r²SCAN predicts that cubic V-Cr-Ru compound V3CrRu4 (Im-3m) (remark: doubtful) has a volume of 13.4 Å³/atom.
r²SCAN predicts that rhombohedral F6RhSb (R-3) has a volume of 14.6 Å³/atom.
r²SCAN predicts that tetragonal Ti-Mo-Al compound Ti3Mo2Al (P4/mmm) has a volume of 16.0 Å³/atom.
As measured, NbCrN (P4/nmm) has a volume of 11.36 Å³/atom (diffraction). OFR2 predicts that NbCrN (P4/nmm) has a volume of 11.0 Å³/atom.
SCAN+rVV10 gives H2HgNCl (Pmma) a volume of 14.9 Å³/atom.
MACE-MPA-0 (machine-learned potential) gives PdAu2Zn2 (R-3m) a volume of 16.1 Å³/atom.
DFT-LDA gives tetragonal lanthanum oxide La2O (P4/mmm) a volume of 22.1 Å³/atom.
GGA-PBEsol gives In3AlAs4 (R3m) a volume of 26.8 Å³/atom.